Computed values

monoclinic VTe2 [C2/m]; r2SCAN+rVV10; energy cost of exfoliation per unit area (ΔE_exf) 24.03 meV Å⁻²
tetragonal LuMn2Si2 [I4/mmm]; r²SCAN; magnetic moment 0.00 μB/atom
monoclinic Tl2ZrTe3 [P21/m]; HSE06; computed bandgap 0.40 eV
monoclinic Sc6GeSe5 [C2/m]; r2SCAN+rVV10 (remark: 99% if the elements aren't told apart); proportion of the equilibrium particle surface occupied by the dominant facet type 66 %
monoclinic La3Pt4Ga7 (100) surface [C2/m]; r2SCAN+rVV10; γ_surf 1.35 J/m^2
CaV2O6 [C2/m]; r²SCAN; ΔHf -2.82 eV/atom; vs experiment: formation enthalpy -2330 kJ/mol (298 K)
CaZn15Si16As16P16 [C2]; r2SCANh; computed fundamental gap including spin–orbit effects 1.90 eV; density 4.03 g/cm^3; decomposition energy (negative if stable) 34 meV atom⁻¹
two-layer pseudowollastonite (CaSiO3) [C2/c], (10-1) surface; HSE06, as a correction to r2SCAN; depth of the HSE06 conduction band minimum below the vacuum level 1.99 eV; HSE06 depth of the valence band maximum below the vacuum level 8.54 eV
orthorhombic Bi2MoO6 [Cmce]; G₀W₀@r2SCAN; computed G0W0 band gap 1.01 eV; vs experiment: Bi2MoO6 (Pca21): band gap 2.7 eV (direct, approximate)
trigonal Bi7Ru16NbO48 [P-31m]; r²SCAN; ΔHf -1.23 eV/atom
TlCu2O2 [Pbcm]; r²SCAN; atomic volume 15.2 Å³ per atom; vs experiment: TlCu2O2 (Imma): volume 14.99 Å³/atom (diffraction)
monoclinic Hg2Cd2ZnTe5 [C2]; r2SCAN+rVV10; atomic volume 33.2 Å³ per atom
antiperovskite Nd3PbN (100) surface; r²SCAN; γ_surf 0.86 J/m^2
triclinic Ba2V2O7 [P-1]; r2SCAN+U; atomic volume 16.4 Å³ per atom
cubic ordered Cd0.75Zn0.25Se [P-43m]; G₀W₀@r2SCAN; computed G0W0 band gap 1.89 eV
tetragonal InSb2Se (001) surface [P4/mmm]; PBEsol; γ_surf 0.39 J/m^2
monoclinic C2H4O2SeS [Pc]; r2SCAN+rVV10; atomic volume 11.4 Å³ per atom; vs experiment: volume 11.87 Å³/atom (173 K, diffraction)
rhombohedral AgMgF3 [R-3c]; r²SCAN; computed bandgap 2.76 eV
triclinic LiCa7(O2)8 [P1]; r2SCAN0; atomic volume 12.1 Å³ per atom
orthorhombic HgSO4 [Pmn21]; HSE06; ΔHf -1.07 eV/atom; vs experiment: formation enthalpy -704.2 kJ/mol, or -1.216 eV/atom (orthorhombic, 298 K)
orthorhombic SrCaPb [Pnma]; HSE06; computed bandgap 0.65 eV
cubic Hf3TaRu4 [Im-3m]; r²SCAN; G-modulus 100 GPa; Young's modulus E 261 GPa
tetragonal Co4Ir (121) surface [I4/m]; RPBE; RPBE-calculated hydrogen adsorption energy ΔE_H* -0.40 eV; *OH adsorption energy ΔE from RPBE -0.05 eV; E_ads(H) − E_ads(OH) (RPBE) -0.36 eV
rhombohedral Zn2InSbO6 [R3]; an optimally tuned hybrid with spin-orbit coupling; computed bandgap 3.68 eV
tetragonal K2C2 (111) surface [I41/acd]; r2SCAN+rVV10; γ_surf 0.32 J/m^2
cubic Co3In7 [Im-3m]; r²SCAN; density 8.16 g/cm^3; decomposition energy (negative if stable) 49 meV atom⁻¹; cohesive energy (E_coh) 3.06 eV/atom; density of states at the Fermi energy 0.40 per eV per atom
monoclinic Ca3AuSn3 [C2/m]; r²SCAN; ΔHf -0.77 eV/atom
monoclinic Zr5O2N5 [C2/m]; r²SCAN; ΔHf -2.27 eV/atom
orthorhombic Sr3Al2N4 [Pnna]; r2SCAN+rVV10; magnetic moment 0.00 μB/atom
rhombohedral ZnAl [R-3m]; r²SCAN; density 5.03 g/cm^3; decomposition energy (negative if stable) 24 meV atom⁻¹; cohesive energy (E_coh) 2.51 eV/atom; density of states at the Fermi energy 0.29 per eV per atom
orthorhombic SrYCuTe3 [Cmcm]; r2SCAN+rVV10; compression modulus 43 GPa
La3AgSnSe7 [P63]; the study of doping limits (r2SCAN+rVV10, against HSE06's band edges); n-type Fermi-level limit below EC 0.635 eV